Simulation summary

InB3N4 (P-43m) / vdW-DF-cx / incompressibility 268 GPa
2H-zinc sulfide, (10-10) in-plane biaxial strain of +0.75% / Stillinger-Weber (force field) / average volume per atom 19.9 Å³/atom; vs experiment: unstrained ZnS (P63mc): volume 19.81 Å³/atom (diffraction)
HfGeO4 (I41/a) / r2SCAN meta-GGA / CBM effective mass 0.78 m_0
calcium cadmium oxide CaCd5O6 (P-62m) / MACE-MPA-0 (machine-learned potential) / average volume per atom 16.2 Å³/atom
aluminum chloride (AlCl3), 2D sheet / PW91 / IP 8.00 eV
indium gallium arsenide In2Ga5As7 (P1) / r2SCAN meta-GGA / distance from As to its farthest first-shell neighbor 2.632 Å
TiCu (R-3m) / DFT (PBE) / E_form 0.11 eV/atom; vs experiment: TiCu (P4/nmm): formation enthalpy -19.2 kJ/mol (powder, high-temperature calorimetry)
silver bismuth chloride AgBiCl4, 2D sheet, constrained to the NaBiCl4 lattice / r2SCAN meta-GGA / IP 6.47 eV
BaCaOSe (P4/mmm), at 4.5 GPa / GLLB-SC (remark: doubtful) / hole conductivity effective mass (directional harmonic mean) 1.160 m_0
tantalum platinum selenide TaPt3Se8 (P2/m) / PBE+D3(BJ) (remark: doubtful: the average over energy may be far from the value at the Fermi level itself, and can even change the other way) / average DOS within approximately ±0.4 eV of the Fermi level 0.361 states/eV per atom
niobium phosphide (NbP) (P-6m2) / DFT-LDA / average volume per atom 15.3 Å³/atom
Na2AlBC2 (P-6m2) / PET-MAD-S 1.6 (machine-learned potential) / lowest optical-branch frequency at the BZ center (negative for an imaginary mode) 109.2 cm-1